First-principles data

At the GW (G₀W₀@HSE06) level, CsYHgSe₃ (Cmcm) (+0.75% uniaxial strain parallel to [010]) shows a calculated E_gap of 2.78 eV. Experiment gives unstrained CsYHgSe3 (Cmcm) a band gap of 2.54 eV (single crystal, (001) face, single-crystal optical absorption). At the BEEF-vdW level, Zr₃NbAl₂C₂ (P3m1) (+2% biaxial strain parallel to (0001), zero out-of-plane strain) shows a calculated E_gap of 0.00 eV. According to HSE06, BaNiGe2 (Cmcm) (on the lattice of CaNiGe2) has a calculated E_gap of 0.00 eV. According to HLE17, CClN (Pmmn) (same cell size and shape as CBrN) has a calculated E_gap of 6.80 eV.